[PBEsol+DMFT] cubic perovskite SrFeO3, +1.5% uniaxial strain along [001]: calculated bandgap = 0.0 eV [expt.: SrFeO3 (Pm-3m): band gap = 0.0 eV (film, ellipsometry)]
[PET-OMat-S (machine-learned potential)] In6AlN7 in R3m, #160 (remark: without LO-TO splitting): ω_max(Γ) = 713 cm^-1
[r²SCAN] 2H-SiC in P63mc, #186, +0.8% biaxial strain in the (11-20) plane: energy difference ΔE with respect to the unstrained lattice = 2.367 meV per atom, mean in-plane stress σ_∥ (positive = tensile) = 4.536 GPa
[optB88-vdW] YScPdPt in Amm2, #38, on the lattice of YScPdCu: DOS near E_F (about ±0.2 eV) = 0.720 states/eV per atom, Fermi-surface average of v_F = 4.042 10⁵ m/s
[GGA-PBEsol] Na4LiI5 in R-3m, #166: minimum optical phonon frequency ω_min at the Γ point (imaginary modes negative) = 29.85 cm^-1, one-third of the trace of the high-frequency dielectric tensor = 3.620, isotropically averaged refractive index n(λ → ∞) = 1.903, signed birefringence (n_ε − n_ω) = -0.005
[GGA-PBEsol] Y4SiSeS2 in P2/m: incompressibility = 87 GPa
[PET-OMAD-S (machine-learned potential)] Pb2Zn2S3Se in R-3m, #166: minimum optical phonon frequency ω_min at the Γ point (imaginary modes negative) = -102.5 cm^-1
[TASK] HgZn3SeTe3 in Amm2, #38: m_e* = 0.16 m_e
[DFT-LDA] CsKMg2Sb2 in P4mm, #99: volume = 32 A^3/atom
[HISS+SOC] Te2As2S in R-3m, #166: calculated bandgap = 1.0 eV
[rev-vdW-DF2] Ag2ZnIn in Fmmm, #69: calculated bandgap = 0.0 eV
[rVV10+U+SOC] CeSnO4 in P4/mmm, #123, -4.5% biaxial strain in the (001) plane (remark: without LO-TO splitting): ω_max(Γ) = 610 cm^-1
[HSE] InBiTa2O8 in P-1: calculated bandgap = 4.5 eV
[SCAN+rVV10] MgYAu2 in Fm-3m, #225: DOS near E_F (about ±0.2 eV) = 0.451 states/eV per atom, Fermi-surface average of v_F = 8.624 10⁵ m/s
[GGA-PBEsol] Na2CdPbO4 in I-42m, #121: max. Γ phonon freq. (computed cell) = 548.2 cm^-1
[TPSS] BaSrPb2O6 in Imm2, #44: m_e* = 0.44 m_e